Computed values

Nb2CSn [P6_3/mmc, no. 194], fixed Nb2CAs cell
functional: DFT-PBEsol
density of states within about 0.2 eV of the Fermi level: 0.300 states/eV per atom

TiVSiGe [Cmm2, no. 35]
functional: rev-vdW-DF2
density of states within about 0.2 eV of the Fermi level: 0.680 states/eV per atom
mean Fermi velocity: 3.008 10⁵ m/s

tantalum hafnium carbide TaHfC2 [R-3m, no. 166]
functional: LDA (VWN)
density of states within about 0.2 eV of the Fermi level: 0.278 states/eV per atom
mean Fermi velocity: 7.398 10⁵ m/s

hcp Y [P6_3/mmc, no. 194], (0001) biaxial strain, ε = +1.5%
functional: DFT-PBE
density of states within about 0.2 eV of the Fermi level: 1.891 states/eV per atom
mean Fermi velocity: 2.729 10⁵ m/s
Drude plasma energy (mean over directions): 3.972 eV
Drude plasma energy (in the basal plane): 3.306 eV
Drude plasma energy (along c): 5.046 eV
resistivity times mean free path, ρλ (mean over directions): 10.51 10⁻¹⁶ Ω m²

cubic Laves phase CaPt2
functional: revPBE
density of states within about 0.2 eV of the Fermi level: 0.698 states/eV per atom

rock-salt LuS
functional: DFT-PBE
density of states within about 0.2 eV of the Fermi level: 0.404 states/eV per atom
mean Fermi velocity: 9.613 10⁵ m/s
Drude plasma energy (mean over directions): 7.409 eV
resistivity times mean free path, ρλ (mean over directions): 9.180 10⁻¹⁶ Ω m²
shear modulus (Hill average): 45.06 GPa
Young's modulus (Hill average): 118.2 GPa

Ti-Ni-Pt compound TiNi2Pt [Fm-3m, no. 225]
functional: DFT (r2SCAN)
density of states within about 0.2 eV of the Fermi level: 0.699 states/eV per atom
mean Fermi velocity: 2.800 10⁵ m/s

yttrium carbide Y2C [R-3m, no. 166], (0001) biaxial strain, ε = +1.5%
functional: DFT (r2SCAN)
density of states within about 0.2 eV of the Fermi level: 0.788 states/eV per atom
mean Fermi velocity: 2.140 10⁵ m/s
Drude plasma energy (along c): 1.215 eV
resistivity times mean free path, ρλ (mean over directions): 24.25 10⁻¹⁶ Ω m²
resistivity times mean free path, ρλ (in the basal plane): 18.60 10⁻¹⁶ Ω m²
resistivity times mean free path, ρλ (along c): 61.83 10⁻¹⁶ Ω m²

rock-salt HfN [Fm-3m, no. 225], under 1.5 GPa pressure
functional: PBE+SOC
density of states within about 0.2 eV of the Fermi level: 0.299 states/eV per atom
mean Fermi velocity: 10.79 10⁵ m/s

niobium tantalum carbide Nb2TaC3 [P-3m1, no. 164], fixed Hf2TaC3 cell
functional: DFT-PBE
density of states within about 0.2 eV of the Fermi level: 0.342 states/eV per atom

AlBNSb [R3m, no. 160]
functional: SCAN
density of states within about 0.2 eV of the Fermi level: 0.124 states/eV per atom

nickel silicide Ni2Si [I4/mmm, no. 139], fixed Pt2Si cell
functional: DFT-PBE
density of states within about 0.2 eV of the Fermi level: 0.678 states/eV per atom
mean Fermi velocity: 4.593 10⁵ m/s
largest spin moment on one atom: 0.000 μB

rock-salt YSe [Fm-3m, no. 225], (001) biaxial strain, ε = -1%
functional: DFT (r2SCAN)
density of states within about 0.2 eV of the Fermi level: 0.475 states/eV per atom
mean Fermi velocity: 8.743 10⁵ m/s
Drude plasma energy (mean over directions): 6.560 eV
Drude plasma energy (in the basal plane): 6.588 eV
Drude plasma energy (along c): 6.502 eV
resistivity times mean free path, ρλ (mean over directions): 10.66 10⁻¹⁶ Ω m²

face-centered cubic Al, uniaxial [001] strain of +2%
functional: DFT-PBE
density of states within about 0.2 eV of the Fermi level: 0.411 states/eV per atom
mean Fermi velocity: 14.50 10⁵ m/s
Drude plasma energy (mean over directions): 12.44 eV
Drude plasma energy (in the basal plane): 12.34 eV
Drude plasma energy (along c): 12.64 eV
resistivity times mean free path, ρλ (mean over directions): 5.070 10⁻¹⁶ Ω m²
observed: unstrained Al (Fm-3m): plasma energy 15 eV, plasma energy 12.5 eV (298 K, intraband Drude strength, optical), plasma energy 14.76 eV (Drude fit to measurements, epsilon infinity taken as 1), product of resistivity and mean free path 7.6 10⁻¹⁶ Ω m² (single crystal, by Fuchs' model, residual resistivity against thickness)

Ta-Co compound Ta2Co [I4/mcm, no. 140], fixed Ta2Si cell
functional: LAK
density of states within about 0.2 eV of the Fermi level: 0.919 states/eV per atom

MoGeC2 [R3m, no. 160]
functional: r2SCAN+SOC
density of states within about 0.2 eV of the Fermi level: 0.356 states/eV per atom
mean Fermi velocity: 3.236 10⁵ m/s

D03 Cu3Al, under 5 GPa pressure
functional: DFT-PBE
density of states within about 0.2 eV of the Fermi level: 0.270 states/eV per atom
mean Fermi velocity: 11.73 10⁵ m/s

rock-salt ScP [Fm-3m, no. 225], under 8 GPa pressure
functional: DFT (r2SCAN)
density of states within about 0.2 eV of the Fermi level: 0.108 states/eV per atom
Drude plasma energy (mean over directions): 3.130 eV
resistivity times mean free path, ρλ (mean over directions): 39.73 10⁻¹⁶ Ω m²

barium iridium phosphide BaIr2P2 [I4/mmm, no. 139]
functional: DFT-PBEsol
density of states within about 0.2 eV of the Fermi level: 0.517 states/eV per atom
shear modulus (Hill average): 56.00 GPa
Young's modulus (Hill average): 143.7 GPa
elastic constant C11: 248.2 GPa
elastic constant C12: 113.6 GPa
elastic constant C13: 55.75 GPa

SbBN2 [P-4m2], on the lattice of AlBN2
functional: DFT-PBEsol
density of states within about 0.2 eV of the Fermi level: 0.371 states/eV per atom
mean Fermi velocity: 4.020 10⁵ m/s

blue gold (AuIn2), (001) biaxial strain, ε = +1.6%
functional: PBE+D3(BJ)
density of states within about 0.2 eV of the Fermi level: 0.348 states/eV per atom
mean Fermi velocity: 11.35 10⁵ m/s

Li-Pt-Ga compound Li2PtGa [F-43m, no. 216]
functional: DFT (LDA)
density of states within about 0.2 eV of the Fermi level: 0.329 states/eV per atom
mean Fermi velocity: 8.891 10⁵ m/s

ZrWSi2 [P-6m2]
functional: DFT-PBEsol
density of states within about 0.2 eV of the Fermi level: 0.764 states/eV per atom
mean Fermi velocity: 4.011 10⁵ m/s
Drude plasma energy (mean over directions): 4.713 eV
Drude plasma energy (in the basal plane): 4.705 eV
Drude plasma energy (along c): 4.729 eV
resistivity times mean free path, ρλ (mean over directions): 10.52 10⁻¹⁶ Ω m²

AlB2-type TiB2, under 3 GPa pressure
functional: DFT-PBE
density of states within about 0.2 eV of the Fermi level: 0.134 states/eV per atom
Drude plasma energy (mean over directions): 3.567 eV
Drude plasma energy (in the basal plane): 3.668 eV
Drude plasma energy (along c): 3.357 eV
resistivity times mean free path, ρλ (mean over directions): 23.02 10⁻¹⁶ Ω m²
resistivity times mean free path, ρλ (in the basal plane): 20.97 10⁻¹⁶ Ω m²

NaCl-type SnAs, under 3 GPa pressure
functional: DFT (r2SCAN)
density of states within about 0.2 eV of the Fermi level: 0.297 states/eV per atom
mean Fermi velocity: 15.44 10⁵ m/s
Drude plasma energy (mean over directions): 9.017 eV
resistivity times mean free path, ρλ (mean over directions): 9.383 10⁻¹⁶ Ω m²

TaMo2CN2 [P-6m2, no. 187]
functional: DFT-PBEsol
density of states within about 0.2 eV of the Fermi level: 0.303 states/eV per atom
shear modulus (Hill average): 245.9 GPa
Young's modulus (Hill average): 604.5 GPa
elastic constant C11: 682.7 GPa
elastic constant C12: 195.8 GPa
elastic constant C13: 187.3 GPa

Ir-Ru compound IrRu5 [P-6m2, no. 187]
functional: DFT-PBEsol
density of states within about 0.2 eV of the Fermi level: 0.807 states/eV per atom
Drude plasma energy (mean over directions): 8.202 eV
Drude plasma energy (in the basal plane): 8.295 eV
Drude plasma energy (along c): 8.013 eV
resistivity times mean free path, ρλ (mean over directions): 5.024 10⁻¹⁶ Ω m²
resistivity times mean free path, ρλ (in the basal plane): 5.058 10⁻¹⁶ Ω m²

face-centered tetragonal In, uniaxial [100] strain of +1%
functional: DFT-PBE
density of states within about 0.2 eV of the Fermi level: 0.467 states/eV per atom
mean Fermi velocity: 14.25 10⁵ m/s
Drude plasma energy (mean over directions): 10.06 eV
resistivity times mean free path, ρλ (mean over directions): 7.429 10⁻¹⁶ Ω m²
energy relative to the unstrained cell: 0.000 meV/atom
uniaxial stress, positive in tension: 0.069 GPa
observed: unstrained In (I4/mmm): plasma energy 10.9 eV (unrestricted Drude plus two-Lorentz fit)

Cd-In compound CdIn [Fd-3m, no. 227]
functional: DFT-PBEsol
density of states within about 0.2 eV of the Fermi level: 0.398 states/eV per atom
mean Fermi velocity: 11.71 10⁵ m/s
elastic constant C11: 40.78 GPa
elastic constant C12: 51.28 GPa
elastic constant C44: 5.36 GPa

gold bromide AuBr [Cmcm, no. 63]
functional: LDA (VWN)
density of states within about 0.2 eV of the Fermi level: 0.214 states/eV per atom
mean Fermi velocity: 3.718 10⁵ m/s

Nb-Co-Cu-Al compound NbCoCuAl [P4mm, no. 99]
functional: DFT-PBEsol
density of states within about 0.2 eV of the Fermi level: 0.618 states/eV per atom
mean Fermi velocity: 3.634 10⁵ m/s
shear modulus (Hill average): 86.00 GPa
Young's modulus (Hill average): 222.7 GPa
elastic constant C11: 262.4 GPa
elastic constant C12: 144.1 GPa

VNb2CN2 [P-6m2, no. 187]
functional: DFT (r2SCAN)
density of states within about 0.2 eV of the Fermi level: 0.411 states/eV per atom
shear modulus (Hill average): 191.2 GPa
Young's modulus (Hill average): 475.9 GPa
elastic constant C11: 551.1 GPa
elastic constant C12: 200.4 GPa
elastic constant C13: 121.3 GPa